Computed values

K2Y4Cu4Se9 (space group C2/m)
functional: r2SCAN
atomic volume: 23.9 A^3/atom

tetragonal Ra2Fe2OSe2F2 (space group I4/mmm)
functional: r2SCAN
net spin moment: 0.00 μB/atom

orthorhombic Cs2CuVS4 (space group Imm2)
functional: r²SCAN+rVV10
formation energy: -1.25 eV per atom

monoclinic La2NiMnO6
functional: r2SCAN
formation energy: -2.84 eV per atom

alpha-VIr
functional: r2SCAN
remark: the magnetic order is undecided
maximum local magnetic moment: 0.23 μB
magnetization: 0.00 T
abs(P(EF)): 0.0 %
energy of the lowest non-ferromagnetic order relative to the ferromagnetic state: -0.5 meV per magnetic atom

tetragonal ScTiN2 (space group I41/amd)
functional: r2SCAN
net spin moment: 0.00 μB/atom

Rh5Be4Ge (space group Cmmm)
functional: r2SCAN
ρ: 9.19 g/cm^3
E_compound − E_competing phases: 41 meV/atom
cohesive energy of the solid: 5.26 eV per atom
total density of states (TDOS) at EF: 0.24 per eV per atom

tetragonal CoMnSe2 (space group I-42d)
functional: r2SCAN
formation energy: -0.62 eV per atom

orthorhombic KOH·4H2O (space group Amm2), spin polarization neglected
functional: r²SCAN+rVV10
atomic volume: 7.8 A^3/atom
measured: KH9O5 (P21/c): volume 9.34 Å³/atom (diffraction)

monoclinic Mg3Cr2O6 (space group C2/m)
functional: r²SCAN+U
net spin moment: 0.00 μB/atom

rhombohedral CsAgF6 (space group R-3m)
functional: r2SCAN
ρ: 4.04 g/cm^3
E_compound − E_competing phases: -35 meV/atom
cohesive energy of the solid: 2.63 eV per atom

monoclinic ordered Rb0.75K1.25Be2O3 (space group Pm)
functional: r²SCAN+rVV10
formation energy: -2.32 eV per atom

monoclinic MnScO3 (space group P21/c)
functional: r²SCAN+U+rVV10
ρ: 4.72 g/cm^3
E_compound − E_competing phases: 45 meV/atom
measured: MnScO3 (P63cm): density 4350 kg/m³

orthorhombic K2RuS2 (space group Immm)
functional: r²SCAN+rVV10
net spin moment: 0.00 μB/atom

KCu3Co4O12 (space group Im-3)
functional: r2SCAN
atomic volume: 8.9 A^3/atom

triclinic CoMn2F6 (space group P-1)
functional: r²SCAN+U
formation energy: -2.71 eV per atom

rhombohedral AgBiHf2O6 (space group R3)
functional: r2SCAN
net spin moment: 0.00 μB/atom

hexagonal Mn2MoN3 (space group P63/mmc)
functional: r2SCAN
ρ: 7.05 g/cm^3
E_compound − E_competing phases: 11 meV/atom
cohesive energy of the solid: 5.02 eV per atom
total density of states (TDOS) at EF: 0.29 per eV per atom

tetragonal Sc2VIr5B2 (space group P4/mbm)
functional: r2SCAN
maximum local magnetic moment: 1.16 μB
magnetization: 0.00 T
abs(P(EF)): 0.0 %
energy of the lowest non-ferromagnetic order relative to the ferromagnetic state: -8 meV per magnetic atom

orthorhombic ordered ZrTa0.5Nb0.5B2 (space group Pmm2)
functional: r2SCAN
net spin moment: 0.00 μB/atom

NaGdTiO4 (space group Ama2)
functional: r²SCAN+U
atomic volume: 15.2 A^3/atom

rhombohedral MgNiS2 (space group R-3m)
functional: r²SCAN+rVV10
maximum local magnetic moment: 1.45 μB
magnetization: 0.00 T
energy of the lowest non-ferromagnetic order relative to the ferromagnetic state: -24 meV per magnetic atom

hexagonal ThSeS (space group P-62m)
functional: HSE06
computed band gap: 0.92 eV

orthorhombic Mn3CoRh2As3 (space group Amm2)
functional: r2SCAN
computed band gap: 0.00 eV